Simulation summary

Cs<sub>2</sub>Pb<sub>2</sub>Cl<sub>3</sub>I<sub>3</sub> [P-4m2, no. 115] by GGA-PBE -> orientationally averaged effective hole mass (harmonic average) 0.267 m0
Pt<sub>4</sub>AgCuIn<sub>2</sub> [P4/mmm, no. 123] by r²SCAN -> D(E) averaged from about 0.2 eV below to about 0.2 eV above E<sub>F</sub> 0.235 states/eV per atom
AgMg<sub>2</sub>GaSe<sub>4</sub> [Pmn2<sub>1</sub>, no. 31] by r²SCAN -> longest Mg bond length in the first coordination shell 2.578 Å
In2Si2O7 [C2/m], at 12 GPa by GW (G₀W₀@PBEsol) -> computed E<sub>g</sub> 5.54 eV
NaIO<sub>2</sub>F<sub>2</sub> [Cmcm, no. 63] by GGA-PBEsol -> computed minimum direct band gap 4.326 eV
CoNi<sub>3</sub>Si<sub>8</sub> [Cmmm, no. 65], uniaxial strain ε = +1% along [001] by GFN1-xTB (tight binding) -> atomic volume 14.6 A^3/atom
CoCuAl2 [Cmme], +3% biaxial strain in the (001) plane, other dimensions held by PET-OMAD-S (machine-learned potential) -> strain-induced change in total energy 24.13 meV atom⁻¹, ⟨σ<sub>∥</sub>⟩ (tension positive) 9.898 GPa
Ba4Ti3O10 [Cmce], -2.25% uniaxial strain along [010] by GGA-PBEsol -> strain-induced change in total energy 5.024 meV atom⁻¹, uniaxial stress (tension positive) -5.311 GPa
PbF2 [Fm-3m] by GGA-PBE -> density 7.567 g/cm^3, mean nearest-neighbour distance 2.595 Å, a-axis length 5.993 Å, average Pb-site bond length (8 nearest neighbors) 2.595 Å; vs experiment: density 7.79 g/cm³ (fluorite, single crystal, 300 K, X-ray density), a = 5.94 Å
Al<sub>3</sub>As<sub>2</sub>Sb [C222<sub>1</sub>, no. 20] by GGA-PBE -> atomic volume 25.6 A^3/atom
Sr<sub>2</sub>ZrNbO<sub>6</sub> [P4/mmm, no. 123] by r²SCAN -> D(E) averaged from about 0.2 eV below to about 0.2 eV above E<sub>F</sub> 0.217 states/eV per atom
PtCu [P3m1, no. 156], +2.25% (0001) biaxial strain, out-of-plane dimension fixed by CHGNet 0.3.0 (machine-learned potential) -> strain-induced change in total energy 15.44 meV atom⁻¹, ⟨σ<sub>∥</sub>⟩ (tension positive) 7.196 GPa
Mn<sub>6</sub>AgZnN<sub>2</sub> [P4/mmm, no. 123], +2.4% [100] uniaxial strain, lateral dimensions fixed by MACE-MPA-0 (machine-learned potential) -> strain-induced change in total energy 4.095 meV atom⁻¹, uniaxial stress (tension positive) 4.476 GPa
In<sub>3</sub>GaAl<sub>2</sub>N<sub>6</sub> [P3m1, no. 156], biaxially strained by +1.5% in the (10-10) plane by GGA-PBEsol (remark: doubtful: the gap is so narrow that the bands may be crossed or inverted) -> computed E<sub>g</sub> 0.09 eV
potassium cobalt fluoride (KCoF<sub>3</sub>) [P4/mmm, no. 123], uniaxial strain ε = +1.6% along [110] by GGA-PBEsol (remark: doubtful) -> D(E) averaged from about 0.4 eV below to about 0.4 eV above E<sub>F</sub> 0.663 states/eV per atom
WReS<sub>2</sub>Se<sub>2</sub> [P3m1, no. 156] by TPSS -> D(E) averaged from about 0.2 eV below to about 0.2 eV above E<sub>F</sub> 0.485 states/eV per atom
SrMnPb<sub>2</sub> [P4/nmm, no. 129] by GGA-PBEsol -> net spin moment 0.00 μ_B/atom
argutite (germanium dioxide) by rigid-ion Morse (force field) -> atomic volume 9.4 A^3/atom; vs experiment: volume 9.23 Å³/atom (diffraction)
Ba<sub>3</sub>Ti<sub>4</sub>Cr<sub>2</sub>O<sub>15</sub> [C2, no. 5] by PBE+U -> a-axis length 16.88 Å, unit cell dimension b 4.027 Å, cell length c 9.296 Å, conventional-cell β 102.2 °
R8 silicon, uniaxial strain ε = +1% along [0001] by GGA-PBE -> mean strain normal to the load axis -0.177 %
KLiNb2O6 [R3] by SevenNet-0+D3(BJ) (machine-learned potential) -> formation energy -2.48 eV/atom
CoPd<sub>3</sub>Ni<sub>2</sub> [Amm2, no. 38], biaxially strained by +1% in the (001) plane by EAM (force field) -> atomic volume 13.4 A^3/atom
SnSi<sub>7</sub> [Pm, no. 6], +1.5% (100) biaxial strain, out-of-plane dimension fixed by PET-OMat-S (machine-learned potential) (remark: without LO-TO splitting) -> highest-frequency Γ mode without LO–TO splitting 475 cm⁻¹
rhombohedral bismuth, uniaxial strain ε = +1.5% along [1-100] by PW91 (remark: doubtful) -> D(E) averaged from about 0.2 eV below to about 0.2 eV above E<sub>F</sub> 0.073 states/eV per atom